Formation energy, by material and method

Sc5Sb3 (Pnma). Measurements give -763.2 kJ/mol, or -0.9888 eV/atom (formation enthalpy, powder, 298 K, high-temperature direct synthesis calorimetry) and -763 kJ/mol, or -0.989 eV per atom (formation enthalpy, give or take 0.029, at 298 K, by direct synthesis calorimetry). Calculations give -0.992 eV/atom with r2SCAN+rVV10 and -0.974 eV/atom with r2SCAN meta-GGA.

rock-salt ThN (Fm-3m). In the lab it is -378.7 kJ/mol, or -1.962 eV/atom (formation enthalpy, cubic, 298 K) and -90.6 kcal/mol, or -1.96 eV/atom (formation enthalpy, 298 K, derived using literature Th3N4 formation enthalpy and assumed heat capacity change, N2 equilibrium pressure). Calculations give -1.647 eV/atom with PBE0, -1.54 eV/atom with DFT (PBE), -1.645 eV/atom with HSE06 hybrid DFT, -1.728 eV/atom with r2SCAN meta-GGA and -1.675 eV/atom with DFT (PBEsol).

Sr3Fe2O6 (I4/mmm). Experiment gives -684.6 kcal/mol, or -2.699 eV/atom (formation enthalpy, 298 K). Calculations give -2.505 eV/atom with DFT-LDA.

příbramite (CuSbSe2) (Pnma). In the lab it is -98.4 kJ/mol, or -0.255 eV per atom (formation enthalpy, at 298 K, by electromotive force measurements). Calculations give -0.132 eV/atom with optB86b-vdW, -0.197 eV/atom with DFT (PBEsol), -0.198 eV/atom with PET-OMAD-S (machine-learned potential), -0.251 eV/atom with r2SCAN meta-GGA and -0.207 eV/atom with DFT (PBE).

β-Cr2N (P-31m). In the lab it is -31 kcal/mol, or -0.448 eV/atom (formation enthalpy) and -30.5 kcal/mol, or -0.441 eV/atom (formation enthalpy, 298 K). Calculations give -0.252 eV/atom with r2SCAN meta-GGA, -0.536 eV/atom with DFT (PBEsol), 0.41 eV/atom with HSE06 hybrid DFT, -0.697 eV/atom with DFT-LDA and -0.522 eV/atom with DFT (PBE).

MgWO4 (P2/c). Experiment gives -1515.9 kJ/mol, or -2.6185 eV/atom (formation enthalpy, 298.15 K, emf), -1517 kJ/mol, or -2.621 eV/atom (formation enthalpy, 298 K, Kubaschewski's thermochemical tables), -1518 kJ/mol, or -2.622 eV/atom (formation enthalpy) and -345.2 kcal/mol, or -2.495 eV/atom (formation enthalpy, 298 K). Calculations give -2.603 eV/atom with r2SCAN meta-GGA and -2.631 eV/atom with r2SCAN+rVV10.

Zr7Ni10 (Cmce). In the lab it is -886.9 kJ/mol, or -0.5407 eV/atom (formation enthalpy, experimental value quoted from Henaff et al.). Calculations give -0.432 eV/atom with r2SCAN meta-GGA.

KHCO3 (P21/c). In the lab it is -963.2 kJ/mol, or -1.664 eV/atom (formation enthalpy, 298 K) and -229.8 kcal/mol, or -1.661 eV/atom (formation enthalpy, 298 K). Calculations give -1.664 eV/atom with r2SCAN+rVV10 and -1.589 eV/atom with PBE0.